Computed values

Mg2ZnO3 (I4/mmm), +1.6% biaxial strain in the (001) plane | optB88-vdW | average volume per atom: 10.0 Å³ per atom
monoclinic CoSb2, under biaxial strain of +2% in the (001) plane | DFT (PBEsol) | average volume per atom: 20.1 Å³ per atom
rutile-type NiF2 | DFT (PBE) (remark: not the ground state) | average volume per atom: 11.5 Å³ per atom; vs lab value: volume 11.11 Å³/atom (diffraction)
SrZn2Sb2 (P-3m1) | MACE-MPA-0 (machine-learned potential) | average volume per atom: 27.9 Å³ per atom; vs lab value: volume 27.06 Å³/atom (diffraction)
ordered Mg0.5Zn0.5F2 (I41/amd) | PET-OMat-S+D3(BJ) (machine-learned potential) | average volume per atom: 10.5 Å³ per atom
In3P2As (I-4m2), under biaxial strain of +1.6% in the (100) plane | GFN1-xTB (tight binding) | average volume per atom: 27.5 Å³ per atom
Cd4Hg2SSe5 (P3m1), uniaxially strained by -1% along [0001] | PET-OMat-S (machine-learned potential) | average volume per atom: 29.5 Å³ per atom
gamma′-TaCo3 | DFT (r2SCAN) | average volume per atom: 11.7 Å³ per atom; vs lab value: volume 12.36 Å³/atom (diffraction)
Hg2ZnSSe2 (Cm) | DFT (PBE) | average volume per atom: 26.9 Å³ per atom
TiCoCu2 (Pmmm) | DFT (PBE) | average volume per atom: 12.5 Å³ per atom
Ga5AlP6 (P3m1) | DFT (PBE) | average volume per atom: 20.9 Å³ per atom
ordered PbS0.5Se0.5 (P2/m), under biaxial strain of -1% in the (010) plane | DFT (PBEsol) | average volume per atom: 26.7 Å³ per atom
GaAlInP3 (P1) | PET-OMAD-S+D3(BJ) (machine-learned potential) | average volume per atom: 21.3 Å³ per atom
MgAg2 (Cmcm), P = 8 GPa | EAM (force field) | average volume per atom: 17.2 Å³ per atom
GaAlN2 (P3m1), -0.5% biaxial strain in the (0001) plane | DFT (PBE) | average volume per atom: 11.1 Å³ per atom
β-Si3N4 | MACE-MPA-0+D3(BJ) (machine-learned potential) | average volume per atom: 10.4 Å³ per atom; vs lab value: volume 10.40 Å³/atom (295 K, diffraction)